Calculated properties

ThNCl [R-3m]; HSE06; computed band-gap energy 3.03 eV [measured: ThNCl (P4/nmm): band gap 3.79 eV (UV-vis diffuse reflectance)]
Ba2LuAuO4 [P4/mmm]; HSE06; computed band-gap energy 2.82 eV
Ag2GaAlTe4 [I-4]; HSE06; computed band-gap energy 1.61 eV
Zr4Al3C6 [P63/mmc]; HSE06; computed band-gap energy 0.00 eV
Zr$_3$Mo$_8$SiO$_{32}$ [C2, No. 5]; r2SCANh; computed band-gap energy 3.80 eV
Mg$_2$Ni$_3$Si Laves phase; r2SCAN+rVV10; computed band-gap energy 0.00 eV
CdZn$_3$O$_4$ [P3m1, No. 156]; HSE06; computed band-gap energy 1.75 eV [measured: CdZn3O4 (alloy, P63mc): band gap 2.46 eV (film, near-band-edge luminescence)]
KBO$_2$ (potassium metaborate) [R-3c, No. 167]; HSE06; computed band-gap energy 6.13 eV
MgPd$_2$Sn$_2$ [Pmmn, No. 59]; r2SCAN; computed band-gap energy 0.00 eV
BaSrNb$_4$N$_8$ [P-31m, No. 162]; HSE06; computed band-gap energy 3.25 eV
Ba$_2$La$_2$MgTi$_3$O$_{12}$ [R-3m, No. 166]; DD-RSH-CAM with spin-orbit coupling; computed band-gap energy 4.88 eV
Hf$_3$GaC$_2$ [P6$_3$/mmc, No. 194]; r2SCAN; computed band-gap energy 0.00 eV